Calculated properties

With DFT (LDA), we obtain for CdRuNiPb in F-43m a density of states within about 0.2 eV of the Fermi level of 0.631 states/eV per atom and a mean Fermi velocity of 4.199 10⁵ m/s.
With evGW0@PBEsol, we obtain for TlInCd2F4Cl2 in I4mm (at 2 GPa) a calculated smallest direct gap of 4.449 eV.
Calculations on HfNi6Sn in P4/mmm with TM yield a formation energy of -0.40 eV per atom.
With mBEEF, we obtain for SrCa3Cl8 in Pm-3m a volume of 26.8 Å³ per atom.
Calculations on Sr4BaS5 in I4/mmm with WC yield an electron effective mass of 0.40 electron masses.
Calculations on Ca2PdCuP2 in P-6m2 with hybrid DFT (HSE06) yield a formation energy of -1.05 eV per atom.
With hybrid DFT (HSE06), we obtain for NiCu2Sn2 in P-6m2 an elastic constant C33 of 225.8 GPa, an elastic constant C44 of 46.96 GPa, a Poisson's ratio (Hill average) of 0.293, a longitudinal speed of sound in a polycrystal of 4.570 km/s, a transverse speed of sound in a polycrystal of 2.473 km/s and an elastic Debye temperature of 323.6 K.
Calculations on VSnTaS6 in P3m1 with hybrid DFT (HSE06) (remark: doubtful: it includes the strain energy of another functional's geometry) yield a formation energy of -0.81 eV per atom.
With DFT-PBEsol, we obtain for KGe2H3O5 in P1 a formation energy of -1.24 eV per atom.
Calculations on pseudobrookite MgTi2O5 with DFT-PBEsol yield a volume of 11.3 Å³ per atom. Measurements on it find a volume of 11.37 Å³/atom (diffraction).
Calculations on WMoO6 in R3m with DFT (r2SCAN) yield a volume of 14.1 Å³ per atom.
With DFT-PBEsol, we obtain for NbIrNiAl in F-43m a volume of 14.1 Å³ per atom.
Calculations on ScTa2Zn6 in P6/mmm with DFT-PBEsol (remark: without LO-TO splitting) yield a highest zone-center phonon of 266 cm⁻¹.
With WC, we obtain for Sr3CdC4N8 in R-3m (remark: doubtful: it includes the strain energy of another functional's geometry) a formation energy of -0.71 eV per atom.
With AM05, we obtain for MgCdZr2Zn2 in Imma a density of states within about 0.4 eV of the Fermi level of 0.552 states/eV per atom.
With PET-OMAD-S (machine-learned potential), we obtain for Ga2Al2BN5 in R3m a lowest optical phonon at the zone centre (negative if imaginary) of 102.5 cm⁻¹.